First-principles data

formula	symmetry	case	theory	remark	result	experiment
monoclinic CsLi2H3O3	P2_1/m	sulfur on the oxygen site (site 2 of 3), 1 in 12	DD-r²SCANH	-	computed largest E_g near the Fermi energy 6.412 eV; computed E_gap (HOMO-LUMO) 6.412 eV	-
rhombohedral HfTa2Nb2	R-3m	neutral missing niobium atom, 35-atom cell	DFT (r2SCAN)	-	D(E) averaged from about 0.4 eV below to about 0.4 eV above E_F 1.185 states/eV per atom	-
MgPt2Ga	P63/mmc	neutral Pt vacancy, 32-atom cell, from the pure elements	PET-OMat-S (machine-learned potential)	-	formation energy 1.25 eV	-
tetragonal HfRhPtIn (100)	I-4m2	4.2 Å film	HSEsol+SOC	doubtful: it includes the strain energy of another functional's geometry	surface energy per unit area 1.89 J m⁻²	-
wurtz-stannite Cu2ZnSiS4	-	iodine on the sulfur site (site 1 of 3), 12.5% I	BEEF-vdW	-	computed largest E_g near the Fermi energy 0.561 eV; computed E_gap (HOMO-LUMO) 0.000 eV	undoped Cu2ZnSiS4 (orthorhombic, wurtzite-derived, Pmn21): band gap 3.25 eV
Zr3GaN2	P63/mmc	C substituting for N, 1 in 12	SOGGA	-	D(E) averaged from about 0.4 eV below to about 0.4 eV above E_F 0.442 states/eV per atom	-
trigonal Mg3RhPt2	P-3m1	cadmium on the magnesium site (next to 4 Pt and 4 Rh), 1 in 24	PET-OMat-S (machine-learned potential)	-	ΔE_sub 1.03 eV	-
orthorhombic La2Pt2GaGe5	Amm2	-	MS0	doubtful: it includes the strain energy of another functional's geometry	enthalpy of formation -0.88 eV per atom	-
Sn3O4	P21/c	W substituting for Sn (6-fold site), 1 in 12	rVV10	doubtful: the moment doesn't fit the electron count, so bands are partly filled on this k-mesh	total spin moment per cell 0.963 μ_B; max. atomic spin moment m_s 0.454 μ_B	-
monoclinic Y2CoSi2 (010)	C2/m	6.1 Å film	DFT-PBEsol	-	D(E) averaged from about 0.2 eV below to about 0.2 eV above E_F 0.953 states/eV per atom; max. atomic spin moment m_s 0.000 μ_B	-
tetragonal MnPtCu2	I4/mmm	-	HSEsol	-	D(E) averaged from about 0.4 eV below to about 0.4 eV above E_F 0.261 states/eV per atom; spin polarisation in the vicinity of the Fermi level -22.97 %; max. atomic spin moment m_s 4.303 μ_B	-
monoclinic Ti3VC2N2 (010)	C2/m	6.0 Å film	hybrid DFT (HSE06)	-	computed band gap 0.00 eV	-
orthorhombic Sr2SnO4	Cmce	silicon on the tin site, 1 in 4	hybrid DFT (HSE06)	-	computed largest E_g near the Fermi energy 4.658 eV; computed E_gap (HOMO-LUMO) 4.658 eV	undoped Sr2SnO4 (Cmce): optical gap 4.6 eV (roughly, at an unstated temperature, by optical absorption)
rhombohedral PtAg (10-11)	R-3m	9.6 Å film	HSEsol	-	D(E) averaged from about 0.2 eV below to about 0.2 eV above E_F 0.511 states/eV per atom	-
orthorhombic In2AlSb3	Imm2	-	HSE06@PBE	-	computed minimum direct energy gap 0.776 eV	-
ZnIn2Se4	P-42m	-	hybrid DFT (HSE06)	-	computed largest E_g near the Fermi energy 1.815 eV; computed E_gap (HOMO-LUMO) 1.815 eV	ZnIn2Se4 (defect chalcopyrite, I-4): band gap 1.82 eV (photoelectric)
Pb4SnSeTe4	R-3m	-	PET-OMat-S (machine-learned potential)	-	enthalpy of formation -0.42 eV per atom	-
HgGaTeI	-	germanium on the gallium site in a sheet, 1 in 9	HISS	doubtful	total spin moment per cell 1 μ_B	-
hexagonal NaBC	P-6m2	germanium on the boron site, 1 in 12	MS-PBEl	doubtful	total spin moment per cell 0.188 μ_B; max. atomic spin moment m_s 0.019 μ_B	-
ZrRhZnIn	F-43m	neutral Zn-on-In antisite, 32-atom cell, from the pure elements	hybrid DFT (HSE06)	doubtful: it includes the strain energy of another functional's geometry	formation energy 0.49 eV	-
tetragonal ordered AlAs0.75Sb0.25	I-42m	bismuth on the antimony site, 1 in 4	DFT-PBEsol	-	ΔE_sub 0.55 eV	-
monoclinic Na5AuBrCl3	Cm	-	SCAN	doubtful: it includes the strain energy of another functional's geometry	mixing energy relative to Na5AuCl4 and Na5AuBr4 in the C2/m structure 3.171 meV per atom	-
Sc3VRu4	P4/mmm	(110) surface, 8.8 Å film	DFT (r2SCAN)	-	surface energy per unit area 2.18 J m⁻²	-
monoclinic Cu2CdSiS2Se2	C2	-	r²SCAN+D4	-	computed largest E_g near the Fermi energy 1.071 eV; computed E_gap (HOMO-LUMO) 1.071 eV	-
monoclinic Zr6N5O (010)	C2/m	9.7 Å film	BLYP	-	D(E) averaged from about 0.2 eV below to about 0.2 eV above E_F 0.568 states/eV per atom	-
tetragonal ZrCd (110)	P4/nmm	6.5 Å film	DFT (r2SCAN)	-	D(E) averaged from about 0.2 eV below to about 0.2 eV above E_F 1.261 states/eV per atom	-
ilmenite-type MgGeO3	-	zinc on the germanium site, 1 in 8	DFT-PBEsol	-	total spin moment per cell 2 μ_B; max. atomic spin moment m_s 0.218 μ_B	-
tetragonal Ti12AgZn3	P4/mmm	gallium on the zinc site (site 1 of 2), 1 in 6	DFT-PBEsol	-	ΔE_sub -1.04 eV	-
trigonal Pb5SnS5Te	P3m1	neutral tin antisite on the lead site (site 5 of 5), 36-atom cell	hybrid DFT (HSE06)	-	computed largest E_g near the Fermi energy 0.315 eV; computed E_gap (HOMO-LUMO) 0.315 eV	-
tetragonal Zr4AuAg (110)	P4/mmm	9.2 Å film	SG4	-	computed band gap 0.00 eV	-
trigonal Ca3STe2 (11-20)	P-3m1	6.4 Å film	SCAN+rVV10	-	IP 4.23 eV	-
TiAl3-type HfGa3	-	-	DFT (LDA)	-	D(E) averaged from about 0.4 eV below to about 0.4 eV above E_F 0.279 states/eV per atom	-